Mg2CdAs2 (space group Ibca) was studied in Boltzmann equation in r²SCAN, where its relative coherence contribution to the lattice thermal conductivity at 300 K (r2SCAN) equals 14 %, its r2SCAN Boltzmann-transport lattice thermal conductivity anisotropy (highest/lowest direction) at 300 K equals 1.01, its smallest eigenvalue of the κ_L tensor at 300 K (r2SCAN-BTE) equals 1.84 W m-1 K-1, its mean phonon Γ/ω (r2SCAN, 300 K) equals 2.4 % and its isotropic average of the lattice thermal conductivity tensor at 300 K (Boltzmann transport, r2SCAN meta-GGA) equals 1.85 W m-1 K-1. Cu9Cd3SnSb3S13 (space group R3c) was studied in Boltzmann equation in r²SCAN, where its relative coherence contribution to the lattice thermal conductivity at 300 K (r2SCAN) equals 32 %, its r2SCAN Boltzmann-transport lattice thermal conductivity anisotropy (highest/lowest direction) at 300 K equals 1.16, its smallest eigenvalue of the κ_L tensor at 300 K (r2SCAN-BTE) equals 0.72 W m-1 K-1, its mean phonon Γ/ω (r2SCAN, 300 K) equals 4.9 % and its isotropic average of the lattice thermal conductivity tensor at 300 K (Boltzmann transport, r2SCAN meta-GGA) equals 0.76 W m-1 K-1. Within Boltzmann equation in r²SCAN, monoclinic PdSe2 is found to have a relative coherence contribution to the lattice thermal conductivity at 300 K (r2SCAN) of 1.00 %, a r2SCAN Boltzmann-transport lattice thermal conductivity anisotropy (highest/lowest direction) at 300 K of 2.33, a smallest eigenvalue of the κ_L tensor at 300 K (r2SCAN-BTE) of 4.92 W m-1 K-1, a mean phonon Γ/ω (r2SCAN, 300 K) of 0.6 % and an isotropic average of the lattice thermal conductivity tensor at 300 K (Boltzmann transport, r2SCAN meta-GGA) of 8.26 W m-1 K-1. As measured, PdSe2 (Pbca) has a thermal conductivity of 9.4 W/(m K) (nanostructure, 9.6 nm, in the basal plane, 295 K, suspended thermal bridge). Within Boltzmann equation in r²SCAN, Cs4Hg3ZnIn2Al2Te12 (space group C2) is found to have a relative coherence contribution to the lattice thermal conductivity at 300 K (r2SCAN) of 48 %, a r2SCAN Boltzmann-transport lattice thermal conductivity anisotropy (highest/lowest direction) at 300 K of 1.98, a smallest eigenvalue of the κ_L tensor at 300 K (r2SCAN-BTE) of 0.15 W m-1 K-1, a mean phonon Γ/ω (r2SCAN, 300 K) of 6.1 % and an isotropic average of the lattice thermal conductivity tensor at 300 K (Boltzmann transport, r2SCAN meta-GGA) of 0.23 W m-1 K-1.